## monoclinic Al4N2PAs (space group Cm)
WC results
theoretical VBM–CBM gap: 0.00 eV

## monoclinic In3NSb2 (space group Cm)
HSE06 results
theoretical VBM–CBM gap: 0.00 eV

## orthorhombic BiPd4Hf4Sb3 (space group Fmm2)
HSE06+D3(BJ) results
theoretical VBM–CBM gap: 0.00 eV

## rhombohedral Cr2VW2N5 (space group R3m)
MS1 results
remark: doubtful
theoretical VBM–CBM gap: 0.00 eV

## tetragonal Pt3ReY2Si4 (space group P-4m2)
WC results
theoretical VBM–CBM gap: 0.00 eV

## CrB-type scandium monosilicide (space group Cmcm), (100)-plane biaxial strain: +3%, cell clamped out of plane
HSE12s results
theoretical VBM–CBM gap: 0.00 eV
measured: unstrained ScSi (Cmcm): band gap 0 eV (metallic, no gap)

## Pt2Si (space group P-62m), +6.75% shear strain between [1-100] and [0001]
LDA results
theoretical VBM–CBM gap: 0.00 eV

## ε1-copper germanide, uniaxially strained by -1% along [100]
r2SCAN results
theoretical VBM–CBM gap: 0.00 eV

## triclinic C22H12S4 (space group P-1), pressurized to 1 GPa
RS-DDH results
theoretical VBM–CBM gap: 2.77 eV

## rhombohedral BiAu3Na2RbSb (space group R3m)
HSE06 results
theoretical VBM–CBM gap: 0.70 eV

## rhombohedral Fe6Co (space group R-3m)
PBEsol results
theoretical VBM–CBM gap: 0.00 eV

## triclinic C10H6Cl2N2S2 (space group P-1), pressurized to 1 GPa
HSE06+D3(BJ) results
theoretical VBM–CBM gap: 3.12 eV

## cubic titanium trialuminide, (001)-plane biaxial strain: +1.5%, cell clamped out of plane
HSE06 results
theoretical VBM–CBM gap: 0.00 eV
measured: unstrained TiAl3 (phase not stated): band gap 0 eV (metallic, no gap)

## CeGa (space group R-3m)
OFR2 results
theoretical VBM–CBM gap: 0.00 eV

## trigonal BiSb5Se6Te3 (space group P3m1)
LDA results
theoretical VBM–CBM gap: 0.43 eV

## trigonal CsGeO6I (space group P312)
HSE06 results
theoretical VBM–CBM gap: 4.67 eV

## monoclinic Pb6Se5 (space group C2/m)
HSE06 results
theoretical VBM–CBM gap: 0.00 eV

## tetragonal Al4InPSb4 (space group I-4), pressurized to 1.5 GPa
TASK results
theoretical VBM–CBM gap: 1.97 eV

## orthorhombic Be3CdS3Se (space group Pmm2)
revPBE0 results
theoretical VBM–CBM gap: 4.34 eV

## tetragonal NiCu2MnTe4 (space group P-42m)
PBEsol results
theoretical VBM–CBM gap: 0.00 eV

## monoclinic SnHf3C4 (space group Pm)
r2SCAN results
theoretical VBM–CBM gap: 0.00 eV

## orthorhombic CdTl5Fe (space group Ama2)
PBEsol results
theoretical VBM–CBM gap: 0.00 eV

## rhombohedral Zn5Mg2Se2Te5 (space group R3m), in the Mg2Cd5Se2Te5 lattice
HSE06 results
theoretical VBM–CBM gap: 1.28 eV

## Hg3CdSe2Te2 (space group R3m), on the lattice of Hg3ZnSe2Te2
HSE06 results
theoretical VBM–CBM gap: 0.00 eV

## hexagonal Ge3SiC4 (space group P-6m2)
CAM-B3LYP results
theoretical VBM–CBM gap: 4.79 eV

## monoclinic Ga2In2N2AsSb (space group C2)
PBEsol results
theoretical VBM–CBM gap: 0.00 eV

## Be2CdSe3 (space group Cc)
HSE06 results
theoretical VBM–CBM gap: 3.36 eV

## rhombohedral HgSbP (space group R3m)
OFR2 results
remark: doubtful: it relaxed to a cell whose proportions differ from the given one's by over 8%
theoretical VBM–CBM gap: 0.00 eV

## pyrochlore calcium pyrotantalate
DD-RSH-CAM results
theoretical VBM–CBM gap: 4.46 eV

## beta-niobium subcarbide (space group P-31m), applied [11-20]–[1-100] shear of +2.25%
HSE06 results
theoretical VBM–CBM gap: 0.00 eV
measured: unstrained NbC0.5 (alloy, orthorhombic): band gap 0 eV (a metal, no gap)

## orthorhombic inverse perovskite Sr3SiO, applied [010]–[001] shear of +6.75%
HSE06 results
theoretical VBM–CBM gap: 0.84 eV
measured: unstrained Sr3SiO (Pnma): band gap 0.84 eV (powder, diffuse reflectance)

## monoclinic BeCd5S3Te3 (space group Cm)
r2SCANh results
theoretical VBM–CBM gap: 1.74 eV